Computed values

V7S13 [P-1]
functional: r2SCAN+rVV10
bulk modulus: 55 GPa

Zr5Al2C3 [R-3m]
functional: r2SCAN meta-GGA
bulk modulus: 142 GPa

BaAu2SnSe4 [C222_1]
functional: r2SCAN meta-GGA
bulk modulus: 30 GPa

CuAu-type copper indium telluride
functional: r2SCAN+rVV10
bulk modulus: 52 GPa
experiment: CuInTe2 (I-42d): bulk modulus 45 GPa (at room temperature)

thortveitite-type magnesium pyroarsenate [C2/m]
functional: r2SCAN+rVV10
bulk modulus: 120 GPa

Mo36N19 [Cm]
functional: r2SCAN meta-GGA
bulk modulus: 321 GPa

Al2GeO4 [Ama2]
functional: r2SCAN meta-GGA
bulk modulus: 61 GPa

Ba6Ti4O13(O2) [P4/nmm]
functional: r2SCAN+U+rVV10
bulk modulus: 113 GPa